{"formula": "Zn7CuO8", "sg": "P4/mmm, #123", "case": "+2% biaxial strain in the (110) plane", "xc": "PBEsol+DMFT", "maximum long-time d-shell magnetic moment in the paramagnetic phase [μB]": 0.929, "largest instantaneous d-shell magnetic moment [μB]": 0.966}
{"formula": "Ti4MoGeSi2", "sg": "Imm2, #44", "case": "+2.4% biaxial strain in the (001) plane, other dimensions held", "xc": "HSE06", "DOS within ~0.2 eV of E_F [states/eV per atom]": 0.459, "E_strain [meV/atom]": 17.05, "mean biaxial stress (tension positive) [GPa]": 7.253}
{"formula": "Cu3AsSe4", "sg": "Pc", "xc": "r²SCAN", "average volume per atom [Å³ per atom]": 21.1}
{"formula": "HfZr2S3Se3", "sg": "R3, #146", "case": "-1% uniaxial strain along [11-20]", "xc": "r2SCAN+D3(BJ)", "average volume per atom [Å³ per atom]": 23.8}
{"formula": "La3Pt2Ge2", "sg": "Immm, #71", "xc": "HSE06", "DOS within ~0.2 eV of E_F [states/eV per atom]": 0.470}
{"formula": "CaCoF5", "sg": "C2/m, #12", "case": "-1% biaxial strain in the (001) plane", "xc": "HSE06", "average volume per atom [Å³ per atom]": 14.4}
{"formula": "Os2Ni9As", "sg": "P4/mmm, #123", "xc": "LDA", "DOS within ~0.4 eV of E_F [states/eV per atom]": 1.504}
{"formula": "Ag2In2STe3", "sg": "C2, #5", "xc": "HSE06", "theoretical minimum direct energy gap [eV]": 1.060}
{"formula": "rubidium indium molybdate (RbInMo2O8)", "sg": "P-3m1, #164", "lab value": "volume = 18.62 Å³/atom (diffraction)", "xc": "r²SCAN", "average volume per atom [Å³ per atom]": 18.8}
{"formula": "RbKPb2Sb2", "sg": "P3m1, #156", "xc": "HSE06", "CBM effective mass [mₑ]": 0.34}
{"formula": "nickel fluoride (NiF2)", "sg": "Pa-3, #205", "case": "on the lattice of PdF2", "xc": "HSE06", "magnetic moment per atom [μB per atom]": 0.67}
{"formula": "ZrIr8", "sg": "I4/mmm, #139", "xc": "GFN1-xTB (tight binding)", "average volume per atom [Å³ per atom]": 16.6}
{"formula": "cubic LaCuO3", "xc": "PBEsol", "ΔE_f [eV per atom]": -2.11}
{"formula": "Hf3Mo2C2N3", "sg": "R3m", "xc": "MACE-MPA-0 (machine-learned potential)", "B_0 [GPa]": 272}
{"formula": "LuInTe3", "sg": "Cmc2_1, #36", "xc": "BLYP+D3(BJ)", "remark": "doubtful: it includes the strain energy of another functional's geometry", "ΔE_f [eV per atom]": -0.80}
{"formula": "Sn2PbTe3", "sg": "C2/c, #15", "xc": "B3PW91", "theoretical minimum direct energy gap [eV]": 0.943}
{"formula": "CCl3F3Ge", "sg": "C2/m, #12", "xc": "PET-MAD-S 1.6+D3(BJ) (machine-learned potential)", "average volume per atom [Å³ per atom]": 21.4}
{"formula": "TaMn2Ga", "sg": "P4/mmm", "xc": "PBEsol", "average volume per atom [Å³ per atom]": 13.0}
{"formula": "fcc iron", "sg": "Fm-3m, #225", "lab value": "Fe (fcc, Fm-3m): saturation moment per atom = 2.5 μB (film, metastable fcc, epitaxial, high-spin, lattice constant 3.65 A)", "xc": "LDA (VWN)", "magnetic moment per atom [μB per atom]": 2.49}
{"formula": "C6H10O3", "sg": "P3_2, #145", "xc": "r2SCAN+D3(BJ)", "theoretical VBM–CBM gap [eV]": 5.05}
{"formula": "copper metavanadate (CuV2O6)", "sg": "P-1, #2", "case": "-2.4% biaxial strain in the (001) plane", "xc": "N12-SX", "theoretical VBM–CBM gap [eV]": 3.42}
{"formula": "Cs3In3Sb2", "sg": "R-3m, #166", "xc": "r²SCAN", "remark": "doubtful: the average over energy may be far from the value at the Fermi level itself, and can even change the other way", "DOS within ~0.2 eV of E_F [states/eV per atom]": 1.115}
{"formula": "CsRbCu2H4", "sg": "F-43m", "xc": "PBEsol", "CBM effective mass [mₑ]": 0.23}
{"formula": "CuGeSbSe", "sg": "R3m, #160", "xc": "PBEsol", "DOS within ~0.2 eV of E_F [states/eV per atom]": 0.133}